Simulation summary

Task: estimate the PBEsol result for intermetallic IrCo$_{3}$Ni$_{2}$ (P3m1).
Answer: single-crystal elastic constant C13 138.4 GPa, single-crystal elastic constant C33 429.3 GPa, single-crystal elastic constant C44 96.79 GPa, largest local magnetic moment (spin contribution) 1.764 μ_B, Poisson's ratio (Voigt–Reuss–Hill average) 0.293 and longitudinal wave speed c$_{L}$ in a polycrystal 5.847 km/s

Task: estimate the PBEsol result for intermetallic RhNi$_{4}$ (I4/mmm).
Answer: single-crystal elastic constant C13 191.1 GPa, single-crystal elastic constant C33 305.2 GPa, single-crystal elastic constant C44 157.1 GPa, largest local magnetic moment (spin contribution) 0.678 μ_B, Poisson's ratio (Voigt–Reuss–Hill average) 0.294 and longitudinal wave speed c$_{L}$ in a polycrystal 6.189 km/s

Q: What does PBEsol give for ScFe$_{6}$Ge$_{4}$ (scandium iron germanide) (R-3m) (remark: not the ground state)?
A: The single-crystal elastic constant C13 is 84.33 GPa, the single-crystal elastic constant C33 is 280.8 GPa, the single-crystal elastic constant C44 is 56.68 GPa, the largest local magnetic moment (spin contribution) is 1.730 μ_B, the Poisson's ratio (Voigt–Reuss–Hill average) is 0.294 and the longitudinal wave speed c$_{L}$ in a polycrystal is 5.739 km/s.

Q: What does PBEsol give for BaAlSnH (barium aluminum tin hydride) (P3m1)?
A: The single-crystal elastic constant C13 is 21.95 GPa, the single-crystal elastic constant C33 is 48.77 GPa, the single-crystal elastic constant C44 is 36.05 GPa, the Poisson's ratio (Voigt–Reuss–Hill average) is 0.188, the longitudinal wave speed c$_{L}$ in a polycrystal is 4.171 km/s and the aggregate shear-wave velocity V$_{S}$ is 2.586 km/s.

Task: estimate the PBEsol result for BaZrN$_{2}$ (barium zirconium nitride) (I-42d).
Answer: single-crystal elastic constant C13 72.95 GPa, single-crystal elastic constant C33 75.70 GPa, single-crystal elastic constant C44 37.50 GPa and Poisson's ratio (Voigt–Reuss–Hill average) 0.354

Q: What does SOGGA give for TiSiC$_{2}$ (P-4m2)?
A: The single-crystal elastic constant C13 is 142.5 GPa, the single-crystal elastic constant C33 is 301.5 GPa, the single-crystal elastic constant C44 is 41.86 GPa and the Poisson's ratio (Voigt–Reuss–Hill average) is 0.374.

Task: estimate the PBEsol result for intermetallic VFe$_{4}$Pt$_{5}$ (P4/mmm).
Answer: single-crystal elastic constant C13 171.3 GPa, single-crystal elastic constant C33 362.2 GPa, single-crystal elastic constant C44 138.2 GPa, largest local magnetic moment (spin contribution) 2.898 μ_B, Poisson's ratio (Voigt–Reuss–Hill average) 0.287 and longitudinal wave speed c$_{L}$ in a polycrystal 5.050 km/s

Task: estimate the PBEsol result for intermetallic MoFe$_{4}$ (I4/m).
Answer: single-crystal elastic constant C13 193.2 GPa, single-crystal elastic constant C33 309.5 GPa, single-crystal elastic constant C44 133.3 GPa, largest local magnetic moment (spin contribution) 2.183 μ_B, Poisson's ratio (Voigt–Reuss–Hill average) 0.315 and longitudinal wave speed c$_{L}$ in a polycrystal 6.342 km/s

Task: estimate the PBEsol result for intermetallic Ti$_{2}$Pt$_{2}$InBi (I-42d).
Answer: single-crystal elastic constant C13 108.2 GPa, single-crystal elastic constant C33 188.6 GPa, single-crystal elastic constant C44 53.62 GPa, Poisson's ratio (Voigt–Reuss–Hill average) 0.342, longitudinal wave speed c$_{L}$ in a polycrystal 4.244 km/s and aggregate shear-wave velocity V$_{S}$ 2.081 km/s

Q: What does LDA give for intermetallic MoRh$_{2}$Zn (P4/mmm)?
A: The single-crystal elastic constant C13 is 205.5 GPa, the single-crystal elastic constant C33 is 327.1 GPa, the single-crystal elastic constant C44 is 161.7 GPa, the Poisson's ratio (Voigt–Reuss–Hill average) is 0.292, the longitudinal wave speed c$_{L}$ in a polycrystal is 6.146 km/s and the aggregate shear-wave velocity V$_{S}$ is 3.329 km/s.

Task: estimate the r²SCAN result for Ca$_{2}$CuFeO$_{3}$Se (P4/nmm).
Answer: single-crystal elastic constant C13 57.82 GPa, single-crystal elastic constant C33 143.2 GPa, single-crystal elastic constant C44 47.41 GPa, largest local magnetic moment (spin contribution) 3.777 μ_B, Poisson's ratio (Voigt–Reuss–Hill average) 0.272 and longitudinal wave speed c$_{L}$ in a polycrystal 5.896 km/s
As measured, Ca2CuFeO3Se (P-42m) has an ordered moment of 4.02 μB (for Fe, 8 K, neutron powder diffraction).

Q: What does WC give for YSeF (P-6m2)?
A: The single-crystal elastic constant C13 is 44.95 GPa, the single-crystal elastic constant C33 is 166.1 GPa, the single-crystal elastic constant C44 is 48.19 GPa and the Poisson's ratio (Voigt–Reuss–Hill average) is 0.284.

Q: What does LDA give for Sr$_{2}$AsCl (R-3m)?
A: The single-crystal elastic constant C13 is 25.83 GPa, the single-crystal elastic constant C33 is 44.00 GPa, the single-crystal elastic constant C44 is 26.35 GPa, the Poisson's ratio (Voigt–Reuss–Hill average) is 0.248, the longitudinal wave speed c$_{L}$ in a polycrystal is 4.025 km/s and the aggregate shear-wave velocity V$_{S}$ is 2.329 km/s.

Q: What does PBEsol give for intermetallic CoAg$_{2}$Cu$_{3}$ (P-3m1)?
A: The single-crystal elastic constant C13 is 96.34 GPa, the single-crystal elastic constant C33 is 248.1 GPa, the single-crystal elastic constant C44 is 43.15 GPa, the largest local magnetic moment (spin contribution) is 1.641 μ_B, the Poisson's ratio (Voigt–Reuss–Hill average) is 0.343 and the longitudinal wave speed c$_{L}$ in a polycrystal is 4.791 km/s.

Task: estimate the PBEsol result for MgHfAs$_{2}$ (magnesium hafnium arsenide) (R3m).
Answer: single-crystal elastic constant C13 58.80 GPa, single-crystal elastic constant C33 124.7 GPa, single-crystal elastic constant C44 14.53 GPa, Poisson's ratio (Voigt–Reuss–Hill average) 0.348, longitudinal wave speed c$_{L}$ in a polycrystal 4.074 km/s and aggregate shear-wave velocity V$_{S}$ 1.964 km/s

Task: estimate the PBEsol result for intermetallic CaIrGaAl (R3m).
Answer: single-crystal elastic constant C13 29.68 GPa, single-crystal elastic constant C33 92.18 GPa, single-crystal elastic constant C44 25.58 GPa, Poisson's ratio (Voigt–Reuss–Hill average) 0.282, longitudinal wave speed c$_{L}$ in a polycrystal 4.360 km/s and aggregate shear-wave velocity V$_{S}$ 2.401 km/s

Q: What does HSE12 give for BaB$_{2}$GeO$_{6}$ (R-3)?
A: The single-crystal elastic constant C13 is 85.94 GPa, the single-crystal elastic constant C33 is 124.7 GPa, the single-crystal elastic constant C44 is 35.74 GPa and the Poisson's ratio (Voigt–Reuss–Hill average) is 0.309.

Task: estimate the PBEsol result for BeZn$_{2}$STe$_{2}$ (P6$_{3}$mc).
Answer: single-crystal elastic constant C13 32.92 GPa, single-crystal elastic constant C33 131.3 GPa, single-crystal elastic constant C44 23.71 GPa, Poisson's ratio (Voigt–Reuss–Hill average) 0.286, longitudinal wave speed c$_{L}$ in a polycrystal 4.400 km/s and aggregate shear-wave velocity V$_{S}$ 2.409 km/s

Q: What does r²SCAN give for intermetallic Ti$_{4}$MnCo$_{5}$ (P4/mmm)?
A: The single-crystal elastic constant C13 is 103.6 GPa, the single-crystal elastic constant C33 is 271.1 GPa, the single-crystal elastic constant C44 is 97.66 GPa, the largest local magnetic moment (spin contribution) is 3.593 μ_B, the Poisson's ratio (Voigt–Reuss–Hill average) is 0.260 and the longitudinal wave speed c$_{L}$ in a polycrystal is 6.406 km/s.

Task: estimate the PBEsol result for Cs$_{3}$RbNa$_{2}$As$_{2}$ (cesium rubidium sodium arsenide) (P3m1).
Answer: single-crystal elastic constant C13 8.85 GPa, single-crystal elastic constant C33 11.20 GPa, single-crystal elastic constant C44 9.65 GPa, Poisson's ratio (Voigt–Reuss–Hill average) 0.247, longitudinal wave speed c$_{L}$ in a polycrystal 2.437 km/s and aggregate shear-wave velocity V$_{S}$ 1.412 km/s

Q: What does r²SCAN give for Mn3Si (R-3m)?
A: The single-crystal elastic constant C13 is 51.45 GPa, the single-crystal elastic constant C33 is 355.2 GPa, the single-crystal elastic constant C44 is 73.58 GPa, the largest local magnetic moment (spin contribution) is 2.503 μ_B, the Poisson's ratio (Voigt–Reuss–Hill average) is 0.269 and the longitudinal wave speed c$_{L}$ in a polycrystal is 6.293 km/s.
When Mn3Si (DO3, Fm-3m) is measured, the ordered moment is 1.72 μB (for Mn, B site).

Q: What does PBEsol give for BaRhZn2 (R3m)?
A: The single-crystal elastic constant C13 is 23.93 GPa, the single-crystal elastic constant C33 is 84.32 GPa, the single-crystal elastic constant C44 is 10.56 GPa, the Poisson's ratio (Voigt–Reuss–Hill average) is 0.345, the longitudinal wave speed c$_{L}$ in a polycrystal is 3.504 km/s and the aggregate shear-wave velocity V$_{S}$ is 1.702 km/s.

Task: estimate the PBEsol result for intermetallic Zr$_{2}$FeIn (P4/mmm).
Answer: single-crystal elastic constant C13 112.9 GPa, single-crystal elastic constant C33 137.5 GPa, single-crystal elastic constant C44 4.05 GPa, largest local magnetic moment (spin contribution) 1.019 μ_B and Poisson's ratio (Voigt–Reuss–Hill average) 0.436

Task: estimate the PBEsol result for intermetallic BaSc$_{2}$Ni$_{9}$ (R-3m).
Answer: single-crystal elastic constant C13 98.02 GPa, single-crystal elastic constant C33 245.6 GPa, single-crystal elastic constant C44 53.13 GPa, largest local magnetic moment (spin contribution) 0.044 μ_B and Poisson's ratio (Voigt–Reuss–Hill average) 0.336

Task: estimate the PBEsol result for intermetallic Cr$_{8}$Co (I4/mmm).
Answer: single-crystal elastic constant C13 175.9 GPa, single-crystal elastic constant C33 477.4 GPa, single-crystal elastic constant C44 100.7 GPa, largest local magnetic moment (spin contribution) 1.296 μ_B, Poisson's ratio (Voigt–Reuss–Hill average) 0.319 and longitudinal wave speed c$_{L}$ in a polycrystal 7.321 km/s

Q: What does PBEsol give for intermetallic TaCo$_{4}$Al$_{3}$ (I4/mmm)?
A: The single-crystal elastic constant C13 is 152.0 GPa, the single-crystal elastic constant C33 is 305.5 GPa, the single-crystal elastic constant C44 is 133.7 GPa, the largest local magnetic moment (spin contribution) is 0.579 μ_B, the Poisson's ratio (Voigt–Reuss–Hill average) is 0.274 and the longitudinal wave speed c$_{L}$ in a polycrystal is 6.360 km/s.

Task: estimate the PBEsol result for Cu4Ga3AlO8 (P-3m1).
Answer: single-crystal elastic constant C13 106.2 GPa, single-crystal elastic constant C33 518.9 GPa, single-crystal elastic constant C44 32.94 GPa and Poisson's ratio (Voigt–Reuss–Hill average) 0.327

Q: What does PBEsol give for Co2PdNi (P-6m2)?
A: The single-crystal elastic constant C13 is 137.2 GPa, the single-crystal elastic constant C33 is 385.2 GPa, the single-crystal elastic constant C44 is 70.25 GPa, the largest local magnetic moment (spin contribution) is 1.792 μ_B, the Poisson's ratio (Voigt–Reuss–Hill average) is 0.321 and the longitudinal wave speed c$_{L}$ in a polycrystal is 5.814 km/s.

Task: estimate the PBEsol result for Au$_{2}$SbTe (R-3m).
Answer: single-crystal elastic constant C13 90.93 GPa, single-crystal elastic constant C33 106.2 GPa, single-crystal elastic constant C44 50.38 GPa, Poisson's ratio (Voigt–Reuss–Hill average) 0.399, longitudinal wave speed c$_{L}$ in a polycrystal 3.276 km/s and aggregate shear-wave velocity V$_{S}$ 1.342 km/s

Q: What does LDA give for ScSbSe$_{3}$ (R3m)?
A: The single-crystal elastic constant C13 is 21.20 GPa, the single-crystal elastic constant C33 is 62.36 GPa, the single-crystal elastic constant C44 is 23.41 GPa and the Poisson's ratio (Voigt–Reuss–Hill average) is 0.241.

Q: What does r²SCAN give for intermetallic Sc$_{3}$CoAu$_{2}$ (P4/mmm)?
A: The single-crystal elastic constant C13 is 95.73 GPa, the single-crystal elastic constant C33 is 154.4 GPa, the single-crystal elastic constant C44 is 53.08 GPa, the largest local magnetic moment (spin contribution) is 1.420 μ_B and the Poisson's ratio (Voigt–Reuss–Hill average) is 0.328.

Q: What does PBEsol give for Co$_{2}$ZnGe (cobalt zinc germanide) (P4/mmm)?
A: The single-crystal elastic constant C13 is 162.7 GPa, the single-crystal elastic constant C33 is 238.3 GPa, the single-crystal elastic constant C44 is 108.0 GPa and the Poisson's ratio (Voigt–Reuss–Hill average) is 0.346.